Calculations on chalcopyrite CuInS2 with r2SCAN meta-GGA yield an elastic modulus C44 of 39.77 GPa, an isotropic Poisson ratio (VRH) of 0.336, a longitudinal acoustic velocity (polycrystalline average) of 4.822 km s⁻¹, a speed of sound (shear waves, polycrystal) of 2.396 km s⁻¹ and a Debye temperature from elastic constants of 289.2 K. When it is measured, the Debye temperature is 273 K (calorimetric, low-temperature heat capacity).
Calculations on ScWN3 (Pm) with PET-MAD-S 1.6 (machine-learned potential) yield an E_f of -1.15 eV/atom.
Calculations on Au2CuSbS4 (I-42m) with r2SCAN meta-GGA yield a density of electronic states g(E) within roughly 0.2 eV on either side of the Fermi level of 0.258 states/eV per atom.
Calculations on Zr3TiP2Te4 (Pm) with r2SCAN+D3(BJ) yield an E_f of -1.22 eV/atom.